Calculated properties

CrCuBaS3 [No. 11] by r2SCAN+rVV10 (remark: doubtful: it includes the strain energy of another functional's geometry) → heat of formation -1.40 eV/atom
orthorhombic AgCNS by DFT (PBEsol) → cell volume per atom 19.6 Å³/atom [expt.: volume = 20.16 Å³/atom (diffraction)]
Zn2AgBO4 (100) [No. 121], 4.7 Å thick layer by DFT (r2SCAN) → conduction band minimum below the vacuum level 4.99 eV
TaCuSrS4 [No. 11] by r2SCAN+D3(BJ)-ATM+SOC (remark: doubtful) → directionally averaged hole effective mass (harmonic mean) 2.441 m₀
BiHgCsF6 (11-20) [No. 149], 6.2 Å thick layer by DFT (r2SCAN) → conduction band minimum below the vacuum level 2.96 eV
Ga7InP5As3 [No. 8], neutral As vacancy defect (Vac_As) (site 1 of 3), 32-atom supercell, elemental reference states by DFT-LDA (remark: doubtful: it includes the strain energy of another functional's geometry) → energy of formation 3.24 eV
W4TaS8Se2 [No. 8], two-dimensional (2D) nanosheet, 1-layer slab by r2SCAN+D3(BJ)-ATM → WF 5.74 eV
Tl2FrF7 [No. 65], neutral Tl vacancy defect (Vac_Tl), 30-atom host supercell by DFT (r2SCAN) → net μ_spin per cell 3 μ_B, maximum local spin moment 0.687 μ_B
Ga2CuAu4 (110) [No. 55], 10.9 Å thick layer by DFT (r2SCAN) → mean NN distance 2.591 Å, slab thickness between the outermost nuclei 9.096 Å, smallest interatomic separation 2.526 Å
RuWV (100) [No. 129], 4.5 Å thick layer by rev-vdW-DF2 → WF 4.31 eV
BaCuO2 (barium cuprate) [No. 152], neutral Ba vacancy defect (Vac_Ba), 36-atom supercell, elemental reference states by DFT (PBEsol) → energy of formation 5.74 eV
Mg2CdZnO4 [Cm], (010) surface, 8.3 Å film by DFT (r2SCAN) → computed smallest direct gap 2.068 eV